{"compound": "ferberite (iron tungstate)", "space_group": "P2/c", "system": "spins alternating (001) planes", "method": "DFT (PBEsol)", "average volume per atom [Å³ per atom]": 10.7, "measured": "FeWO4 (P2/c): volume 11.66 Å³/atom (diffraction)"}
{"compound": "BaZnFeH6", "space_group": "F-43m", "method": "DFT (PBE)", "average volume per atom [Å³ per atom]": 10.6}
{"compound": "ordered In0.5Al0.5Sb", "space_group": "R3m", "system": "at 2 GPa", "method": "PET-MAD-S 1.6+D3(BJ) (machine-learned potential)", "average volume per atom [Å³ per atom]": 30.4}
{"compound": "molybdenum monocarbide", "space_group": "Cmcm", "method": "PET-MAD-S 1.6 (machine-learned potential)", "average volume per atom [Å³ per atom]": 11.3}
{"compound": "ordered CdS0.5Se0.5", "space_group": "R-3m", "method": "PET-MAD-S 1.6 (machine-learned potential)", "average volume per atom [Å³ per atom]": 21.5}
{"compound": "In2AlNAs2", "space_group": "P3m1", "method": "DFT (PBEsol)", "average volume per atom [Å³ per atom]": 21.9}
{"compound": "lutetium", "space_group": "P63/mmc", "system": "+1% biaxial strain in the (0001) plane", "method": "r2SCAN meta-GGA", "average volume per atom [Å³ per atom]": 29.6, "measured": "unstrained Lu (P63/mmc): volume 29.69 Å³/atom (diffraction)"}
{"compound": "In2Ga3AlP6", "space_group": "Cm", "system": "at 3 GPa", "method": "r2SCAN meta-GGA", "average volume per atom [Å³ per atom]": 19.6}